First-principles data

crystal; space group; case; experimental value; functional; V/N [A^3/atom]
HTaS3; R3m; at 2 GPa; -; r2SCAN; 21.7
lead titanate (PbTiO3); P4mm; -; volume 12.66 Å³/atom (90 K, diffraction); LDA; 12.0
rock-salt CdTe; Fm-3m; -; CdTe (F-43m): volume 34.01 Å³/atom (diffraction); LDA; 26.1
TiCoCuAl; Pmm2; -; -; MACE-MPA-0 (machine-learned potential); 13.3
pyrargyrite (silver thioantimonite); -; at a pressure of 2 GPa; Ag3SbS3 (R3c) at ambient pressure: volume 21.94 Å³/atom (diffraction); PET-OMat-S (machine-learned potential); 21.9
TiMoRu2; P4/mmm; -; -; PBEsol; 14.3
ordered Ge0.75Si1.25C; Pm; +0.8% (100) biaxial strain; -; PBE; 13.9
B1 cadmium oxide; -; -; volume 12.95 Å³/atom (diffraction); PW91; 13.6
Sr2HfSnO6; C2/m; -; -; optB88-vdW; 13.9
pseudobrookite magnesium dititanate; -; +1% (001) biaxial strain; unstrained MgTi2O5 (Cmcm): volume 11.37 Å³/atom (diffraction); SevenNet-l3i5 (machine-learned potential); 11.8
ordered In0.5Al0.5N; Cm; uniaxially strained by -1.5% along [100]; -; LDA; 12.4
In3GaSe2S2; P3m1; +3% (0001) biaxial strain; -; LDA; 26.3
Li2TaNbO6; C2; -; -; PBEsol; 11.9
K2Sb2Al2O7; P-3m1; -; volume 17.00 Å³/atom (293 K, diffraction); PET-MAD-S 1.6 (machine-learned potential); 17.0
In3Al2GaSb3As3; Cm; -; -; PBE; 30.1
ordered Sn0.125Si0.875; Cm; -; -; PBEsol; 21.6